DFT results

We ran r²SCAN+rVV10 on interstitial copper (Cuᵢ) in Cd₃₀TiSe₃₂ (space group P4̄3m) and found that its volume that one added Cu atom takes up is 9.2 Å³ and its change of the cell's net moment with one Cu atom added is 1 μB.
When Zn3C4H4Cl6 (space group P-1) is calculated with r2SCAN meta-GGA, the net moment is 0.00 μB/atom.
In experiments on Ag2W2O7 (P-1), the volume is 13.88 Å³/atom (diffraction). When Ag2W2O7 (space group Fd-3m) is calculated with r2SCAN meta-GGA, the volume is 12.5 Å³/atom.
We ran HSE06 hybrid DFT on Ti₆Al₂O (space group Fm3̄m) and found that its theoretical least direct gap is 0.32 eV.
We ran r2SCAN meta-GGA on ZnSc₂Se₄ spinel and found that its bulk modulus is 69 GPa.
When Rb2ScInSe4 (space group R-3m) is calculated with r2SCAN meta-GGA, the volume is 28.2 Å³/atom.
When Lu₂MgS₄ thiospinel (anion: S) is calculated with r2SCAN meta-GGA, the energy of hydrolysis to H2S is -0.62 eV per H₂O.
Measurements on MnO (phase not stated) find an ordered moment of 4.58 μB (for Mn, type-II antiferromagnetic phase). We ran r2SCAN meta-GGA on MnO (space group I4̄m2) and found that its largest atomic moment is 3.86 μB, its magnetisation is 0.00 T and its lead of parallel spins over the best other order is -277 meV per magnetic atom.
We ran r²SCAN+rVV10 on CsTh₂As₂P (space group P3̄m1) and found that its energy of formation is -1.32 eV/atom.
When K₃Al₃Sb₄ (space group Pnna) is calculated with HSE06 hybrid DFT, the theoretical least direct gap is 1.49 eV and the theoretical band gap with spin-orbit coupling is 1.33 eV.
We ran r2SCAN meta-GGA on BaAl2C2 (space group P21/m) and found that its net moment is 0.00 μB/atom.
We ran r2SCAN meta-GGA on the (110) facet of Nb₄VS₄ (space group I4/m) and found that its surface energy is 0.82 J/m2.
When the (001) facet of K₂Hf₂Se₅ (space group Cmc2₁) is calculated with r2SCAN meta-GGA (remark: perhaps lowered by a distortion), the surface energy is 0.31 J/m2.
We ran r²SCAN+rVV10 on KZnHTe (space group P63mc) and found that its energy of formation is -0.64 eV/atom.
We ran DFT (PBEsol) on YPd2Ga (space group P63/mmc) and found that its energy of formation is -0.91 eV/atom.
We ran r2SCAN meta-GGA on a neutral scandium vacancy defect (VSc) in ScAl (space group I4̄) (Sc-rich) and found that its defect formation energy is 0.52 eV.